Li2MnCoAs2 (space group P-4m2) / PET-OMat-S (machine-learned potential) / K$_0$: 61 GPa
CsRbSb4S8 (space group P1) / PET-MAD-S 1.6+D3(BJ) (machine-learned potential) (remark: doubtful: it relaxed to a cell whose proportions differ from the given one's by over 8%) / K$_0$: 18 GPa
Ta2Si3C5 (space group I-4m2) / MACE-MPA-0 (machine-learned potential) / K$_0$: 163 GPa
BiSbP$_2$O$_{10}$ (space group P-1) / MACE-MPA-0 (machine-learned potential) / K$_0$: 64 GPa
Sn$_5$C$_4$Ge (space group I-4) / PET-OMat-S+D3(BJ) (machine-learned potential) / K$_0$: 101 GPa
Si$_7$Ge (space group P-43m) / DFT (r2SCAN) / K$_0$: 94 GPa
GaAl$_3$PSb$_3$ (space group Amm2) / PET-OMAD-S (machine-learned potential) / K$_0$: 56 GPa
K2AgAuO4 (space group P-1) / DFT (PBEsol) / K$_0$: 61 GPa
B2 AlCo (space group Pm-3m) / EAM (force field) / K$_0$: 131 GPa [expt.: bulk modulus = 162 GPa]
rock-salt indium nitride / PET-OMAD-S (machine-learned potential) / K$_0$: 172 GPa [expt.: bulk modulus = 163 GPa (rock-salt, high-pressure phase, zero-pressure value, energy-dispersive XRD)]
InAl$_2$GaO$_6$ (space group R3) / SevenNet-l3i5 (machine-learned potential) / K$_0$: 196 GPa
MoWSi$_4$ (space group C2/m) / DFT (PBE) / K$_0$: 212 GPa